{"compound": "Ta₄FeP", "space_group": "No. 124", "method": "r2SCAN", "calculated E_gap [eV]": 0.00}
{"compound": "Ta₅V₅Cu₂", "space_group": "No. 51", "system": "superlattice, 2/2 stacking", "method": "HSE06", "calculated E_gap [eV]": 0.00}
{"compound": "CoSnPb", "space_group": "No. 125", "system": "superlattice, 2/2 stacking", "method": "PBEsol", "calculated E_gap [eV]": 0.00}
{"compound": "ordered SnSe₀.₅S₀.₅", "space_group": "No. 2", "system": "superlattice, 4/4 stacking", "method": "HSE06", "calculated E_gap [eV]": 0.68}
{"compound": "Sr₂Pt₄SnGeSi₂", "space_group": "No. 115", "system": "superlattice, 1/1 stacking", "method": "PBEsol", "calculated E_gap [eV]": 0.00}
{"compound": "B2 rhodium aluminide", "space_group": "No. 221", "method": "HSE06", "calculated E_gap [eV]": 0.00}
{"compound": "Ti₂Zn₃Rh₃", "space_group": "No. 166", "system": "superlattice, 1/1 stacking", "method": "HSE06", "calculated E_gap [eV]": 0.00}
{"compound": "chalcopyrite cadmium silicon arsenide", "method": "CAM-B3LYP", "calculated E_gap [eV]": 3.72, "expt.": "band gap 1.55 eV"}